Ga2BeSe4 in I-4, No. 82 | GGA-PBE | cell volume per atom: 23.0 Å^3/atom
TlCuC2N2 in P21/c, No. 14 | HSE | magnetic moment per atom: 0.00 μB/atom
MnSiF6 in R-3, No. 148 | r²SCAN | highest magnetic moment on any atom: 4.28 μB | Js: 0.00 T | E(lowest non-FM order) − E(FM): -1 meV per magnetic atom
CaTcO3 in Pm-3m | r2SCAN linear response, mean field | mean-field T_N from linear-response exchange constants: 1233 K
Ta2Zn3O8 in C2/c, No. 15 | r2SCANh | theoretical E_gap: 5.29 eV; vs expt.: band gap 4.5 eV (powder, UV-Vis diffuse reflectance)
PdEuSi in I41md, No. 109 | r²SCAN | density: 7.30 g/cm^3 | energy above the lowest-energy combination of other phases: 36 meV per atom | cohesive energy: 4.47 eV per atom | DOS(EF): 0.83 per eV per atom
Pb2SnF6 in Cm | HSE | theoretical E_gap: 4.54 eV
CuKF6 in R-3, No. 148 | r²SCAN | magnetic moment per atom: 0.00 μB/atom